Computed values

Pt6SiGe2 (P-6) by DFT (r2SCAN) → mean atomic volume 15.2 Å3/atom
MnFeNi2 (#47) by MEAM (force field) → mean atomic volume 11.6 Å3/atom
ordered Ga0.5Al0.375In0.125Sb (#160) by SevenNet-l3i5 (machine-learned potential) → mean atomic volume 30.7 Å3/atom
ZrInN2 (#123) by DFT (PBEsol) → mean atomic volume 12.5 Å3/atom
BaNa2S2 (#164) by DFT (r2SCAN) → mean atomic volume 27.0 Å3/atom
LiAgNb2Te6 (#12) by PET-OMat-S (machine-learned potential) → mean atomic volume 26.3 Å3/atom
Li6CdBr8 (#225) by DFT (PBEsol) → mean atomic volume 21.7 Å3/atom
monoclinic Ga2Se3 by SevenNet-0 (machine-learned potential) → mean atomic volume 26.0 Å3/atom; vs experiment: volume 24.56 Å³/atom (diffraction)
Bi2GaSbTe6 (Cm) by MACE-MPA-0 (machine-learned potential) → mean atomic volume 33.9 Å3/atom
NiCu2 (#71) by PET-OMat-S (machine-learned potential) → mean atomic volume 11.4 Å3/atom
CoAgCu (#156) by MACE-MPA-0 (machine-learned potential) (remark: not the ground state) → mean atomic volume 13.8 Å3/atom
Ta8CoNi3 (#89) by PET-OMat-S (machine-learned potential) → mean atomic volume 15.6 Å3/atom
Ge4Si3C (#156) by PET-OMat-S (machine-learned potential) → mean atomic volume 19.3 Å3/atom
Sn3SiGeC3 (#156) by PET-OMat-S (machine-learned potential) → mean atomic volume 17.7 Å3/atom
Co2ZrSi2 (#139) by PET-OMat-S (machine-learned potential) → mean atomic volume 13.6 Å3/atom
TaWMo (#65) by EAM (force field) → mean atomic volume 16.4 Å3/atom
ordered In0.5Al0.5As0.375P0.125Sb0.5 (#160) by SevenNet-l3i5+D3(BJ) (machine-learned potential) → mean atomic volume 28.5 Å3/atom
Nb3S2O2 (#6) by DFT (PBE) → mean atomic volume 16.9 Å3/atom
In2GaBAl4N8 (#8) by DFT (PBEsol) → mean atomic volume 11.1 Å3/atom
ordered BiSb3Se0.5S2.5Te3 (#6) by PBE+D3(BJ) → mean atomic volume 28.1 Å3/atom
CoRu2Al3 (P-3m1) by DFT (PBEsol) → mean atomic volume 12.6 Å3/atom
YScIn2N4 (#25) by PET-MAD-S 1.6 (machine-learned potential) → mean atomic volume 12.8 Å3/atom
Sn (#141) by rVV10 → mean atomic volume 37.3 Å3/atom; vs experiment: Sn (I4/mmm): volume 29.51 Å³/atom (diffraction)
LiSi2N3 (#36) by DFT (PBE) → mean atomic volume 9.9 Å3/atom